{"compound": "KHgZn", "space_group": "No. 62", "method": "DFT (r2SCAN)", "net magnetic moment μ [μB/atom]": 0.00}
{"compound": "CsLuGeO4", "space_group": "No. 62", "method": "HSEsol", "calculated min. direct gap [eV]": 5.16, "ρ [g cm⁻³]": 4.94}
{"compound": "KSn2As2", "space_group": "No. 194", "method": "DFT (r2SCAN)", "incompressibility [GPa]": 36}
{"compound": "Cs3Au3Sb2", "space_group": "No. 66", "method": "DFT (r2SCAN)", "mean atomic volume [Å³/atom]": 40.6}
{"compound": "Cr2TeSeBr", "space_group": "No. 62", "method": "DFT (r2SCAN)", "calculated min. direct gap [eV]": 0.29}
{"compound": "scheelite-type BaMoO4", "space_group": "I41/a", "method": "r2SCANh", "calculated min. direct gap [eV]": 5.43, "ρ [g cm⁻³]": 4.93, "lab value": "band gap = 4.43 eV (Urbach fit of absorption edge), density = 4.975 g/cm³ (scheelite)"}
{"compound": "CuZnO2", "space_group": "No. 115", "system": "double counting: following, kelvin: 600", "method": "PBEsol+DMFT at 600 K", "spectral weight on magnetic ions normalised to the total at the poorer edge of the DMFT energy gap, assigned 0 if there is no gap or a broad band sets it [%]": 42}
{"compound": "Sr2YAgSe4", "space_group": "No. 12", "method": "DFT (r2SCAN)", "formation energy [eV atom⁻¹]": -1.85}
{"compound": "Ba4AsF11", "space_group": "No. 79", "method": "hybrid DFT (HSE06)", "calculated bandgap energy [eV]": 6.36}
{"compound": "CdSO3", "space_group": "P21/c", "method": "DFT (r2SCAN)", "incompressibility [GPa]": 47}
{"compound": "lead bismuth oxybromide", "space_group": "No. 63", "method": "r2SCAN+rVV10", "calculated min. direct gap [eV]": 2.54, "lab value": "PbBiO2Br (alloy, I4/mmm): band gap = 2.64 eV (optical absorption)"}
{"compound": "Mg2NiRhO6", "space_group": "No. 146", "method": "r2SCAN+U", "calculated bandgap energy [eV]": 0.00}
{"compound": "La2HgBi4", "space_group": "P-4m2", "method": "DFT (r2SCAN)", "mean atomic volume [Å³/atom]": 32.4}
{"compound": "Li5Mg2P3", "space_group": "No. 164", "method": "LAK", "formation energy [eV atom⁻¹]": -0.78}
{"compound": "Sm2RhCd", "space_group": "No. 225", "method": "DFT-PBE", "formation energy [eV atom⁻¹]": -0.45}
{"compound": "Y4Ru5Ir3B8", "space_group": "C2", "method": "DFT-PBE", "formation energy [eV atom⁻¹]": -0.65}
{"compound": "CsRbAu2", "space_group": "No. 225", "method": "DFT-PBE", "ρ [g cm⁻³]": 6.44, "energy relative to the most stable decomposition products [meV/atom]": 6, "cohesive energy per atom [eV atom⁻¹]": 2.19}
{"compound": "Cs4Co3F12", "space_group": "No. 166", "method": "r2SCAN+U", "formation energy [eV atom⁻¹]": -2.60}
{"compound": "La2LuTiO6", "space_group": "No. 14", "method": "DFT (r2SCAN)", "formation energy [eV atom⁻¹]": -3.62}
{"compound": "elpasolite Rb2NaScF6", "method": "DFT (r2SCAN)", "mean atomic volume [Å³/atom]": 15.7}
{"compound": "α-copper indium diselenide", "method": "DFT-PBE", "mean atomic volume [Å³/atom]": 25.4, "lab value": "volume = 24.29 Å³/atom (diffraction)"}
{"compound": "K2Sr3O4", "space_group": "R-3m", "method": "DFT (r2SCAN)", "mean atomic volume [Å³/atom]": 21.7}
{"compound": "LiBeN", "space_group": "No. 160", "method": "r2SCAN+rVV10", "calculated min. direct gap [eV]": 3.32}
{"compound": "VH2", "space_group": "I4/mmm", "method": "DFT (r2SCAN)", "net magnetic moment μ [μB/atom]": 0.00}